Simulation summary

[PBEsol] Nb2Zn (I4/mmm): cell volume per atom = 16 Å^3/atom
[r²SCAN] Ba2MgIn3 (Cm, no. 8), -1.5% biaxial strain in the (001) plane: cell volume per atom = 32 Å^3/atom
[LDA] Au2AgGa (P4/mmm, no. 123): cell volume per atom = 16 Å^3/atom
[PBEsol] Ga2S2Te (Cc, no. 9), -1.5% uniaxial strain along [100]: cell volume per atom = 25 Å^3/atom
[PET-MAD-S 1.6 (machine-learned potential)] MgHg3Te4 (P-43m, no. 215): cell volume per atom = 35 Å^3/atom
[HSE12] NiAu2Sn2 (P-6m2, no. 187): cell volume per atom = 19 Å^3/atom
[HSE06] platinum digermanide (Pnnm, no. 58): cell volume per atom = 18 Å^3/atom; vs lab value: volume = 17.39 Å³/atom (diffraction)
[r2SCAN+SOC] Ti2ZnGe3 (Amm2, no. 38): cell volume per atom = 16 Å^3/atom